| compound | space group | lab value | method | remark | result |
|---|---|---|---|---|---|
| Rb2CoPdF6 | C2/m | - | r2SCAN+U | - | largest atomic magnetic moment 2.55 Bohr magnetons; μ_0M_s 0.00 T; energy of the lowest non-ferromagnetic order relative to the ferromagnetic state -8 meV per magnetic atom |
| TiTc₂O₆ | P3̄1m, trigonal | - | r2SCAN+U | - | largest atomic magnetic moment 1.32 Bohr magnetons; μ_0M_s 0.00 T; energy of the lowest non-ferromagnetic order relative to the ferromagnetic state -149 meV per magnetic atom |
| CuNi3Sn2S8 | Imm2 | - | r²SCAN | the magnetic order is undecided | largest atomic magnetic moment 1.13 Bohr magnetons; μ_0M_s 0.05 T; absolute spin polarisation at the Fermi level 100 % |
| VTcO4 | Pc | - | r2SCAN+U | - | largest atomic magnetic moment 1.48 Bohr magnetons; μ_0M_s 0.00 T; energy of the lowest non-ferromagnetic order relative to the ferromagnetic state -55.9 meV per magnetic atom |
| MnPt₃Si | P4/nmm, tetragonal | - | GGA-PBE | - | largest atomic magnetic moment 3.69 Bohr magnetons; μ_0M_s 0.00 T; absolute spin polarisation at the Fermi level 0.0 %; energy of the lowest non-ferromagnetic order relative to the ferromagnetic state -266 meV per magnetic atom |
| dibarium ferrite (Ba₂Fe₂O₅) | C2/c, monoclinic | BaFeO2.5 (monoclinic vacancy-ordered perovskite, P21/c): ordered moment = 4.2 μB (for Fe, 300 K, neutron powder diffraction) | r²SCAN | - | largest atomic magnetic moment 3.39 Bohr magnetons; μ_0M_s 0.00 T; energy of the lowest non-ferromagnetic order relative to the ferromagnetic state -347 meV per magnetic atom |
| K2MnTeO6 | P-6m2 | - | r2SCAN+U | - | largest atomic magnetic moment 2.62 Bohr magnetons; μ_0M_s 0.00 T; energy of the lowest non-ferromagnetic order relative to the ferromagnetic state -35 meV per magnetic atom |
| La2CuMnO6 | I4/m | - | r²SCAN | - | largest atomic magnetic moment 2.56 Bohr magnetons; μ_0M_s 0.00 T; absolute spin polarisation at the Fermi level 0.0 %; energy of the lowest non-ferromagnetic order relative to the ferromagnetic state -11 meV per magnetic atom |
| Co4O5 | P-1 | - | r2SCAN+U+rVV10 | - | largest atomic magnetic moment 2.68 Bohr magnetons; μ_0M_s 0.00 T; energy of the lowest non-ferromagnetic order relative to the ferromagnetic state -155 meV per magnetic atom |
| vivianite (Fe₃(PO₄)₂·8H₂O) | - | ordered moment = 3.46 μB (vivianite, single crystal, for Fe, 4.2 K, Fe_I site at 0,0,0, neutron diffraction) | r2SCAN+U+rVV10 | the magnetic order is undecided | largest atomic magnetic moment 3.49 Bohr magnetons; μ_0M_s 0.16 T; energy of the lowest non-ferromagnetic order relative to the ferromagnetic state -3 meV per magnetic atom |
| LuY2Ge2 | P4/mbm | - | r²SCAN | the magnetic order is undecided | largest atomic magnetic moment 0.05 Bohr magnetons; μ_0M_s 0.03 T; absolute spin polarisation at the Fermi level 9 %; energy of the lowest non-ferromagnetic order relative to the ferromagnetic state 0.1 meV per magnetic atom |
| ZrFeNi₄ | F4̄3m, cubic | - | r²SCAN | - | largest atomic magnetic moment 3.24 Bohr magnetons; μ_0M_s 0.65 T; absolute spin polarisation at the Fermi level 32 %; energy of the lowest non-ferromagnetic order relative to the ferromagnetic state 133.4 meV per magnetic atom |